According to r²SCAN+U, Fe3NaO5 (#63) has a bulk modulus of 146 GPa. According to HSE06, as a correction to r²SCAN+rVV10, the (100) surface of KNbSBr4 (C2) has an ionisation energy by HSE06 of 7.55 eV and an electron affinity by HSE06 of 5.04 eV. At the r²SCAN level, the (001) facet of AlNi2Ho2 (#71) shows an adsorption energy of N by r2SCAN of -1.64 eV. At the HSE06 level, Sr7ZnMn4Sb4O24 (P1) shows a largest atomic moment of 3.30 μB, a magnetisation of 0.38 T and a lead of parallel spins over the best other order of 1 meV per magnetic atom. At the r²SCAN+rVV10 level, LiSc2O3 (Cmmm) shows a net moment of 0.00 μB per atom. At the r²SCAN level, B2 ZnGd shows a volume of 23.0 Å³ per atom. As measured, it has a volume of 23.68 Å³/atom (diffraction). According to RPBE, the (131) surface of ScIn2 (Cmmm) has an adsorption energy of H by RPBE of -0.48 eV. At the r²SCAN+rVV10 level, RbSbCl6 (#15) shows a net moment of 0.00 μB per atom. According to r²SCAN, Mg4GeSi (#166) has an energy of formation of -0.28 eV per atom. At the r²SCAN level, the (111) surface of Co7Si16Bi (Fm-3m) (no spin) shows a surface energy of 0.93 J/m². At the r²SCAN+rVV10 level, the (102) facet of Na2Ca2C3O9 (#38) shows a surface energy of 0.77 J/m². According to r²SCAN, Hf4InN (P2/m) has a volume of 18.7 Å³ per atom. At the r²SCAN level, In5Ir2Sr (#71) shows a net moment of 0.00 μB per atom. At the r²SCAN level, Ag7Te2Se2 (#8) shows a net moment of 0.00 μB per atom. At the r²SCAN level, Pd5Te6 (C2/m) shows a volume of 23.8 Å³ per atom. At the r²SCAN+U ΔSCF, scaled to measurement level, Sr2BN2F (Pnma) shows an estimated energy of Ce³⁺'s lowest 4f-5d absorption of 2.82 eV. At the the study of adsorption in HSE06 (starting from r²SCAN's structures) level, the (100) facet of Li5GeAs3 (#15) shows an adsorption energy of S by HSE06 of -0.34 eV. At the r²SCAN level, the (10-12) facet of Fe3Zr2Si (#194) shows a work function of 3.42 eV. According to HSE06, Ni2CuTe4 (#227) has a calculated band gap of 0.00 eV. According to r²SCAN+rVV10, SiS2 (#14) has a density of 2.23 g/cm³, an energy above competing phases of -460 meV/atom and a cohesive energy of 4.41 eV/atom. In experiments on SiS2 (Ibam), the cohesive energy is 4.21 eV per atom (heats of formation). In experiments on SiS2 (orthorhombic, Ibam), the density is 2.02 g/cm³. At the r²SCAN level, ZrSbH (P-6m2) shows a shear modulus of 82 GPa and a Young's modulus of 198 GPa. At the the study of adsorption in the RPA (on RPBE's orbitals and r²SCAN's structures) level, the (112) facet of InLa2O2 (#139) (sites: 1) shows an adsorption energy of H in the RPA of -0.34 eV. According to r²SCAN, Sn2InPt2 (#194) has a net moment of 0.00 μB per atom. According to HSE06, NbAlO4 (#109) has a calculated band gap of 3.66 eV. According to r²SCAN, GdCaO2 (#166) has a shear modulus of 82 GPa and a Young's modulus of 205 GPa. According to r²SCAN+rVV10, a neutral Se vacancy in Hg2CdTe2Se (Cmc21) (Se-rich) has a defect formation energy of 1.95 eV. According to r²SCAN, boron in an interstitial position (B(i)) in Pd2Te (#62) has a binding energy of one added B atom of -0.96 eV, a volume that one added B atom takes up of 10.9 Å³ and a change of the cell's net moment with one B atom added of 0.00 μB. At the r²SCAN+rVV10 level, NaTiO(AsO4) (P21/c) shows a bulk modulus of 91 GPa. At the r²SCAN+rVV10 level, ScBi31Ca16O64 (#8) shows a volume of 16.8 Å³ per atom. At the r²SCAN+rVV10 level, the (11-2) facet of PbAg2Se3 (#9) shows a surface energy of 0.37 J/m². According to r²SCAN+rVV10, Cd4HgTe5 (#82) has a density of 6.18 g/cm³, an energy above competing phases of 3 meV/atom and a cohesive energy of 2.30 eV/atom. According to r²SCAN, Pt2NiSi (Pnma) has a density of 14.78 g/cm³, a cohesive energy of 5.68 eV/atom and a states at Fermi level of 0.22 per eV per atom.